Computed values

Compound; Space group; System; Theory; Remark; Result; expt.
TiVC2; R-3m; on the lattice of TiTaC2; PBE; -; density of states within about 0.2 eV of the Fermi level 0.470 states/eV per atom; -
CoScSr2O5; #46; -; r2SCAN; -; magnetic moment 0.00 μB per atom; -
VZrC2; #12; +1.6% uniaxial strain along [100]; r2SCAN; doubtful; shortest distance from C to its first shell of neighbours 2.155 Å; -
BaSc2Si2O8; P-3c1; -; rigid-ion Morse (force field); doubtful: it relaxed to a cell whose proportions differ from the given one's by over 8%; bulk modulus 61 GPa; -
hcp lutetium; -; -; TPSS; -; volume 22.4 Å³ per atom; volume = 29.69 Å³/atom (diffraction)
Ti3TaSi4; #47; -2% uniaxial strain along [001]; PBEsol; -; "density of states within about 0.2 eV of the Fermi level 0.611 states/eV per atom; energy relative to the unstrained cell 2.891 meV/atom; uniaxial stress, positive in tension -3.055 GPa"; -
FeCo; #187; -; PBEsol; -; volume 9.8 Å³ per atom; FeCo (Pm-3m): volume = 11.66 Å³/atom (diffraction)
lithium nickel oxide; #123; -; CHGNet 0.3.0 (machine-learned potential); -; volume 8.4 Å³ per atom; -
InBNAs; #160; -; PET-MAD-S 1.6 (machine-learned potential); without LO-TO splitting; highest zone-center phonon 925 cm⁻¹; -
NiCo2PtSi8; #160; -; AM05; -; density of states within about 0.4 eV of the Fermi level 0.229 states/eV per atom; -
Fe; I4/mmm; -1.5% biaxial strain in the (001) plane, other dimensions held; PBE; -; "density of states within about 0.4 eV of the Fermi level 1.191 states/eV per atom; largest spin moment on one atom 1.527 μB; energy relative to the unstrained cell 9.539 meV/atom; mean in-plane stress, positive in tension -9.239 GPa"; unstrained Fe (fcc, Fm-3m): ordered moment = 0.7 μB (for Fe, metastable fcc phase)
AlB3N4; Imm2; at 0.5 GPa; GFN1-xTB (tight binding); -; electron effective mass 1.13 electron masses; -
smithsonite (zinc carbonate); #167; -; LDA; -; calculated band gap 3.69 eV; -
PdNi; #164; -; PBE; -; "density of states within about 0.2 eV of the Fermi level 1.922 states/eV per atom; mean Fermi velocity 2.073 10⁵ m/s; spin polarisation near the Fermi level -74.39 %; largest spin moment on one atom 0.829 μB"; -
NaInRbKCl6; #216; on the lattice of KRbInCuCl6; r²SCANh; -; calculated smallest direct gap 4.893 eV; -
InSc2N3; #71; -; PBE; -; "lowest optical phonon at the zone centre (negative if imaginary) 129.3 cm⁻¹; mean electronic relative permittivity 9.550"; -